{"compound": "In3Al2P5 (indium aluminum phosphide)", "space_group": "I-4m2", "system": "+1% biaxial strain in the (001) plane", "method": "GFN1-xTB (tight binding)", "strain energy per atom [meV/atom]": 1.147, "average in-plane normal stress (+ tensile, − compressive) [GPa]": 0.762}
{"compound": "Zr3MnO (zirconium manganese oxide)", "space_group": "Pm-3m", "method": "PBEsol+U", "remark": "doubtful; without LO-TO splitting", "ω_max(Γ) [cm-1]": 513}
{"compound": "Na-Sr-Cd-Bi compound NaSrCdBi", "space_group": "F-43m", "method": "SevenNet-0 (machine-learned potential)", "atomic volume [Å^3/atom]": 31.5}
{"compound": "scheelite SrWO4", "system": "+1.6% uniaxial strain along [110]", "method": "r²SCAN+D3(BJ)", "low-frequency dielectric constant": 8.7, "experimental value": "unstrained SrWO4 (I41/a): static permittivity = 8.6 (powder, microwave permittivity measurement)"}
{"compound": "BeHgZn2S4 (beryllium mercury zinc sulfide)", "space_group": "R3m", "system": "+0.75% uniaxial strain along [1-100]", "method": "mBEEF", "theoretical energy band gap [eV]": 1.58}
{"compound": "KAuH2", "space_group": "Immm", "method": "DFT-HSE06", "atomic volume [Å^3/atom]": 19.3}
{"compound": "K2NaLiZn2Se4", "space_group": "C222", "method": "PET-OMat-S (machine-learned potential)", "formation energy [eV atom⁻¹]": -0.99}
{"compound": "post-perovskite MgGeO3", "method": "rigid-ion Morse (force field)", "atomic volume [Å^3/atom]": 9.4, "experimental value": "MgGeO3 (C2/c): volume = 10.88 Å³/atom (293 K, diffraction)"}
{"compound": "Rb2AuH5", "space_group": "I4mm", "method": "DFT-PBEsol", "formation energy [eV atom⁻¹]": -0.20}
{"compound": "ZrSn2S3Se3", "space_group": "P3m1", "system": "+1% biaxial strain in the (0001) plane, other dimensions held", "method": "rVV10", "theoretical minimum direct band gap [eV]": 0.786}
{"compound": "LaRu2Ge2 (lanthanum ruthenium germanide)", "space_group": "I4/mmm", "method": "HISS", "theoretical energy band gap [eV]": 0.00}
{"compound": "WSe2", "space_group": "P63mc", "method": "r²SCAN+D3(BJ)", "atomic volume [Å^3/atom]": 20.7, "experimental value": "WSe2 (P63/mmc): volume = 20.15 Å³/atom (diffraction)"}
{"compound": "SrCd2F6 (strontium cadmium fluoride)", "space_group": "P-31m", "method": "r²SCAN+D3(BJ)", "directional harmonic mean hole mass ⟨1/m_h*⟩⁻¹ [mₑ]": 3.609}
{"compound": "Pt6Ge2S", "space_group": "P-62m", "method": "DFT-PBEsol", "elastic stiffness constant C33 [GPa]": 166.7, "elastic stiffness constant C44 [GPa]": 58.82, "Poisson's ratio from the Hill-averaged bulk and shear moduli": 0.415, "polycrystalline longitudinal sound velocity [km s⁻¹]": 3.558, "transverse wave speed c_T in a polycrystalline solid [km s⁻¹]": 1.359, "elastic-constant Debye temperature T_D [K]": 185.3}
{"compound": "delafossite PdCoO2", "space_group": "R-3m", "system": "at 5 GPa", "method": "DFT-r2SCAN", "phonon resistivity ρ_ph perpendicular to c at T = 300 K [μΩ·cm]": 2.806, "c-axis ρ_e-ph at 300 K [μΩ·cm]": 982.5, "electron-phonon coupling strength λ": 0.056, "electron mean free path at 300 K [nm]": 55.92, "experimental value": "PdCoO2 (R-3m) at ambient pressure: resistivity = 1070 μΩ cm (single crystal, along c, 300 K); PdCoO2 (delafossite, R-3m) at ambient pressure: resistivity = 2.6 μΩ cm (in the basal plane, 300 K, transport)"}
{"compound": "RuSn2", "space_group": "I4/mcm", "method": "optB88-vdW", "atomic volume [Å^3/atom]": 20.9, "experimental value": "volume = 19.37 Å³/atom (diffraction)"}
{"compound": "Ba4Tl3InBi2As2", "space_group": "Cm", "method": "DFT-PBEsol", "directional harmonic mean hole mass ⟨1/m_h*⟩⁻¹ [mₑ]": 0.500, "VRH shear modulus G [GPa]": 16.33, "VRH Young's modulus [GPa]": 41.85, "largest normal-mode wavenumber at the simulation cell's Brillouin-zone center [cm-1]": 139.6, "excess enthalpy over a mechanical mixture of Cm Ba4Tl3InAs4 and Cm Ba4Tl3InBi4 [meV/atom]": 14.42, "Poisson's ratio from the Hill-averaged bulk and shear moduli": 0.281}
{"compound": "Hf-Co-In compound HfCo2In", "space_group": "Fm-3m", "method": "DFT-r2SCAN", "density of states within about 0.2 eV of the Fermi energy [states/eV per atom]": 0.475, "average Fermi velocity [10⁵ m/s]": 3.825, "spin polarization around the Fermi energy [%]": 15.45, "maximum site-projected spin moment [μB]": 0.887}
{"compound": "GaB2NSb2", "space_group": "P3m1", "method": "TASK", "density of states within about 0.2 eV of the Fermi energy [states/eV per atom]": 0.064}
{"compound": "MgP4 (magnesium phosphide)", "space_group": "P21/c", "method": "DFT-HSE06", "formation energy [eV atom⁻¹]": -0.38}
{"compound": "GaAlBP3", "space_group": "P3m1", "system": "+0.75% biaxial strain in the (0001) plane", "method": "rSCAN", "strain energy per atom [meV/atom]": 1.236, "average in-plane normal stress (+ tensile, − compressive) [GPa]": 1.569}
{"compound": "MgGa2S2Te2", "space_group": "C2", "method": "PBEsol+D3(BJ)", "atomic volume [Å^3/atom]": 25.3}
{"compound": "Sr2CuO2F2", "space_group": "I4/mmm", "method": "DFT-PBEsol", "remark": "without LO-TO splitting", "ω_max(Γ) [cm-1]": 475}
{"compound": "Ba2Cu3P (barium copper phosphide)", "space_group": "Pmm2", "method": "r²SCAN+rVV10", "density of states within about 0.2 eV of the Fermi energy [states/eV per atom]": 0.412}